First-principles data

When BaSnSb2 [I-42d] (temperature: 300, bands: hse06) is calculated with derived from Boltzmann transport at a constant relaxation time (r2SCAN's bands fitted to HSE06's, with spin-orbit coupling), and from Boltzmann transport with scattering in proportion to the density of states (r2SCAN's bands fitted to HSE06's, with spin-orbit coupling), the intrinsic (undoped) Seebeck coefficient S at room temperature (consensus of both models) is 0.0 uV/K.
When SrAcGaTiO6(1 0 2) [P4_2/mmc] (another termination) is calculated with r2SCAN (remark: may be polar), the γ_surf is 2.01 J/m².
When Y4BiPdSe3 [R3m] is calculated with r2SCAN+rVV10, the shear modulus G is 33 GPa and the modulus of elasticity in tension is 87 GPa.
When HfBeSi [P6_3/mmc] is calculated with r2SCAN+rVV10, the mass density is 8.57 g/cc, the signed distance to the hull of all other phases (positive above) is -88 meV per atom, the E_coh per atom is 5.83 eV per atom and the total density of states (TDOS) at EF is 0.12 per eV per atom.
When the (10-1) surface of Ba2Sc2SnS6 [P-1] is calculated with r2SCAN, the γ_surf is 0.37 J/m².
When LiMg4Cu4Ge4 [Pmm2] is calculated with r2SCAN+rVV10, the mass density is 5.24 g/cc, the signed distance to the hull of all other phases (positive above) is 52 meV per atom, the E_coh per atom is 3.39 eV per atom and the total density of states (TDOS) at EF is 0.26 per eV per atom.
We ran r2SCAN on HoYRu2B4 [Amm2] (remark: 4f moments left out) and found that its magnetic moment is 0.00 μB per atom.
We ran at 0 K, r2SCAN+rVV10 on NaLiV2Mo2O12 [R3] and found that its largest clamped electro-optic coefficient is 29.25 pm/V, its max. n³r^S is 353.3 pm/V and its clamped n³r/ε in the optimal direction (ε parallel to the applied field) is 20.46 pm/V.
We ran r2SCAN on BaPd [P6_3/mmc] and found that its bulk modulus B0 is 41 GPa.
We ran r2SCAN on Lu5RhAu9 [I4mm] and found that its lowest Drude plasma frequency in any crystal direction is 2.65 eV, its maximum plasma frequency over all directions is 3.89 eV, its unscreened plasma frequency along a is 3.89 eV, its plasma frequency ωp along b is 3.89 eV, its c-axis plasma frequency is 2.65 eV and its root-mean-square Fermi speed ⟨v_F²⟩^(1/2) is 4.92 10⁵ m/s.
We ran r2SCAN on Hf3In2P2(10-14) [R-3m] and found that its electron work function is 3.73 eV.
We ran Meep, on r2SCAN with the gap of HSE06 on Ba3GaN3HF [P-1] (gap: HSE06) and found that its reticle-induced offset in best focus between two pitches is 8.8 nm and its photomask dense-line image contrast is 99.9 %.
When PdPtS2 [Pmna] is calculated with r2SCAN, the bulk modulus B0 is 126 GPa.
We ran r2SCAN on Pd8Pt2Ga [C2/m] and found that its magnetic moment is 0.00 μB per atom.
When Na4RhH4 [I4/m] is calculated with r2SCAN, the shear modulus G is 12 GPa and the modulus of elasticity in tension is 31 GPa.
We ran r2SCAN on FeAsP [Pmn21] and found that its bulk modulus B0 is 167 GPa.
When YNbO4 [I41/amd] is calculated with derived from first-order quasi-harmonic phonons in HSE06 (with r2SCAN's k-mesh correction), the abs(mean αL(300–1000 K) − 5 × 10⁻⁶/K) by HSE06 is 0.5 ×10⁻⁶ K⁻¹.
We ran r2SCAN on the (20-1) surface of ScV2MoC3H [C2/m] and found that its γ_surf is 1.72 J/m².
We ran r2SCAN on the (100) surface of Zn12GaAl3Sb8Te10 [P1] (remark: may be polar) and found that its γ_surf is 0.45 J/m².
When CoBe8Ga [R-3m] (spin-orbit: if heavy) is calculated with r2SCAN, the electrical resistivity due to phonon scattering at room temperature in the direction of highest conductivity (r²SCAN plus any spin-orbit coupling correction) is 25.25 μΩ·cm, the maximum-to-minimum directional resistivity ratio from r2SCAN with any spin-orbit coupling correction is 1.22, the r2SCAN Ziman electron-phonon resistivity at 77 K, SOC-corrected where applicable is 1.82 μΩ·cm, the temperature coefficient of the phonon-limited resistivity at room temperature is 0.476 % per K, the r2SCAN Drude scattering time τ of electrons at room temperature, including any SOC correction is 11.9 fs and the plasma frequency (r2SCAN, with any SOC correction) is 3.78 eV.
When Cs2GeCl4 [Cmcm] is calculated with r2SCAN+rVV10, the formation energy per atom is -1.80 eV per atom.
When the (01-14) surface of Mo2Tc [P-3m1] is calculated with r2SCAN+rVV10, the electron work function is 4.32 eV.
We ran r2SCAN on Y2ThRu6 [C2/m] and found that its volume is 18.0 Å3/atom.
When GaAl2N3 [Cmc21] is calculated with evGW0, the calculated bandgap energy is 5.55 eV. As measured, GaAl2N3 (alloy, P63mc) has a band gap of 4.87 eV (film, optical transmittance and reflectance).
We ran r2SCAN on Na2B4O7 [I41cd] and found that its magnetic moment is 0.00 μB per atom.
When Li3SnGe2 [Cmmm] is calculated with rev-vdW-DF2, the magnetic moment is 0.00 μB per atom.
We ran r2SCAN+rVV10 on HfTeS [P2/m] and found that its magnetic moment is 0.00 μB per atom.
When Cd2TeS [P-4m2] (carriers: both) is calculated with HSE06, the minimum vertical separation between the two lowest conduction bands near the CBM (HSE06, up to 5 eV) is 1.34 eV, the HSE06 hole effective mass along the lightest direction is 0.33 m_e, the HSE06 hole effective mass along the heaviest direction is 25.29 m_e, the assured hole density-of-states effective mass (HSE06) is 0.68 m_e, the valence band complexity factor Nv*K* from HSE06 is 1.6 and the assured valence-band Fermi surface complexity factor Nv*K* from HSE06 is 1.6.
We ran r2SCAN, from the optical spectrum on Pa2Fe3Co [R-3m] and found that its plasma frequency of the Drude term is 2.35 eV.
When Ta2MoC3(10-12) [P6_3/mmc] is calculated with r2SCAN, the γ_surf is 2.48 J/m².
When Ti5V2O13 [P-1] is calculated with r2SCAN+U (remark: the magnetic order is undecided), the magnetic moment is 0.20 μB per atom.
When SbClF6 [C2/m] is calculated with r2SCAN+rVV10, the magnetic moment is 0.00 μB per atom.